Calculated properties

As measured, K4GeSe4 (cubic) has a band gap of 2.46 eV. We ran HSE06 on K4GeSe4 (#218) and found that its computed band gap is 3.23 eV.
When InSbTe (#62) is calculated with r²SCAN+rVV10, the energy of formation is -0.30 eV per atom.
In the lab, YSi2 (phase not stated) shows a work function of 3 eV. When a (112) slab of ThSi2-type YSi2 (#141) is calculated with r2SCAN, the work function is 4.04 eV.
We ran r²SCAN+rVV10 on Mg2Al2Te2Se3 (#164) and found that its energy of formation is -1.04 eV per atom.
We ran r2SCAN on RbNaPrNbO5 (#129) and found that its volume is 15.6 Å³ per atom.
In the lab, LaCu2In (Fm-3m) shows a volume of 20.04 Å³/atom (diffraction). We ran LDA on L21 LaCu2In (compare: mixture) and found that its volume in LDA is 18.77 Å³ per atom and its formation energy in LDA is -0.255 eV per atom.
We ran r²SCAN+rVV10 on ScSbS3 (Pnma) and found that its net moment is 0.00 μB per atom.
When La2SbI2 (#166) is calculated with rev-vdW-DF2, the density is 5.60 g/cm³, the energy above competing phases is -28 meV/atom and the states at Fermi level is 0.40 per eV per atom.
When In2TiO5 (#62) is calculated with r²SCAN, at 300 K with vibrations, the volume at 300 K with vibrations by r2SCAN is 12.02 Å³ per atom.
When Mg2As2O7 (#5) is calculated with r²SCAN+U, the energy of formation is -2.14 eV per atom.
When Y2Hf2N3 (#166) (NM calculation) is calculated with r2SCAN, the energy of formation is -1.59 eV per atom.
We ran r2SCAN on HoPd2Si (#62) and found that its energy of formation is -1.03 eV per atom.
We ran PBEsol on a (123) slab of Y8Si11 (#44) and found that its surface energy is 1.22 J/m².
When a (001) slab of LaIn4 (#74) is calculated with r2SCAN, the surface energy is 0.68 J/m².
Experimentally, Cd0.2Zn0.8Se (alloy, zincblende, F-43m) has a band gap of 2.37 eV (film, 300 K, spectroscopic ellipsometry). When CdZn4Se5 (#119) is calculated with HSE06, the computed band gap is 2.17 eV.
When a (331) slab of Li2IrAl (#216) is calculated with r2SCAN, the surface energy is 1.26 J/m².
When Cs2NbSeBr5 (#107) is calculated with r²SCAN+rVV10, the bulk modulus is 16 GPa.
When GeXe15N16H16O48F32 (#8) is calculated with HSE06, the computed band gap is 3.94 eV.
When Ba2ZnP2 (Ibam) is calculated with r²SCAN+rVV10, the shear modulus is 23 GPa and the Young's modulus is 59 GPa.
When PtSi7O16 (#5) is calculated with r2SCAN, the density is 2.99 g/cm³ and the cohesive energy is 6.09 eV/atom.
When a (0001) slab of Sc6O (#148) is calculated with r²SCAN+rVV10, the work function is 3.82 eV.
We ran r2SCAN on Sc31AlO32(O2)16 (Cm) and found that its density is 4.04 g/cm³, its energy above competing phases is 92 meV/atom and its cohesive energy is 6.35 eV/atom.
We ran HSE06 on CuZnAuSiSe2S2 (#4) and found that its computed band gap is 2.33 eV.
When ThNiCu (#51) is calculated with r2SCAN, the net moment is 0.00 μB per atom.